DFT results

Cu2PbO2 (space group C2/c) (-1.5% biaxial strain in the (001) plane) was studied in revPBE+D3(BJ), where its mean electron mass equals 0.42 electron masses.
Within PET-OMat-S+D3(BJ) (machine-learned potential), tetragonal Cs₅SrCaP₃ (space group I-4m2) is found to have a volume of 37.6 Å³ per atom.
Within DFT (PBEsol), trigonal Sr₂VSnS₆ (space group P-3m1) (external pressure of 3 GPa) is found to have a lattice constant a of 6.461 Å, a lattice constant c of 5.723 Å, a density of 4.312 g/cm³, a mean distance to the nearest neighbour of 2.573 Å, a shortest distance from Sr to its first shell of neighbours of 3.234 Å and a longest distance from Sr to its first shell of neighbours of 3.315 Å.
Experimentally, Cu (Fm-3m) has a shear modulus of 46 GPa (fcc), a Young's modulus of 125 GPa (annealed), a C11 of 168.3 GPa (fcc) and a C12 of 121 GPa (fcc, single crystal). Within r²SCAN+rVV10, Cu (space group Fm-3m) is found to have a density of states within about 0.2 eV of the Fermi level of 0.282 states/eV per atom, a mean Fermi velocity of 11.53 10⁵ m/s, a shear modulus (Hill average) of 60.06 GPa, a Young's modulus (Hill average) of 161.5 GPa, an elastic constant C11 of 211.9 GPa and an elastic constant C12 of 153.8 GPa.
Within DFT (PBE), trigonal Cd₂SeTe (space group P3m1) is found to have an energy relative to the P-4m2 structure of 6.21 meV/atom.
Within rigid-ion Morse (force field), BaTiO3 (space group Amm2) (-1.5% biaxial strain in the (010) plane) (remark: doubtful) is found to have an energy relative to the unstrained cell of 6.487 meV/atom and a mean in-plane stress, positive in tension of -5.518 GPa.
monoclinic InGa₃Al₂P₆ (space group Pm) was studied in r2SCAN meta-GGA, where its hole mass (harmonic mean over directions) equals 0.405 m_e.
In the lab, unstrained CsBr (Pm-3m) shows a band gap of 7.3 eV. Within GW (G₀W₀@PBE), cubic CsBr (space group Fm-3m) (fixed RbBr cell) is found to have a theoretical band gap of 6.86 eV.
ZrTi2N3 (space group Immm) (-1% biaxial strain in the (001) plane) was studied in r2SCAN meta-GGA, where its longest distance from N to its first shell of neighbours equals 2.235 Å and its strain normal to the (001) plane equals 0.668 %.
Within EAM (force field), Ti2MoFe (space group P2/m) (+2% uniaxial strain along [001]) is found to have a volume of 15.5 Å³ per atom.
tetragonal Cd₄HgSe₅ (space group I-4) was studied in Stillinger-Weber (force field), where its lowest optical phonon at the zone centre (negative if imaginary) equals 82.18 cm⁻¹.
Within DFT (PBEsol), tetragonal Sr₂RuSnO₆ (space group I4/m) (under uniaxial strain of -0.8% in the [001] direction) is found to have a density of states within about 0.2 eV of the Fermi level of 0.427 states/eV per atom, a spin polarisation near the Fermi level of -99.12 % and a largest spin moment on one atom of 1.355 μB.
Within r2SCAN meta-GGA, Bi4O3S3 (space group P2/m) (remark: doubtful) is found to have a hole mass (harmonic mean over directions) of 0.283 m_e.
Within DFT (PBEsol), monoclinic In₄PAs₂Sb (space group Pm) is found to have a shortest distance from P to its first shell of neighbours of 2.555 Å and a longest distance from P to its first shell of neighbours of 2.615 Å.
Measurements on ZnO (F-43m) find a band gap of 3.27 eV (zinc blende). ZnO (space group F-43m) was studied in GW (G₀W₀@PBE), where its theoretical smallest direct gap equals 1.537 eV.
Within DFT (PBEsol), orthorhombic TiWO₅ (space group Amm2) (biaxially strained by +3.6% in the (001) plane, cell otherwise fixed) is found to have an energy relative to the unstrained cell of 55.10 meV/atom and a mean in-plane stress, positive in tension of 17.66 GPa.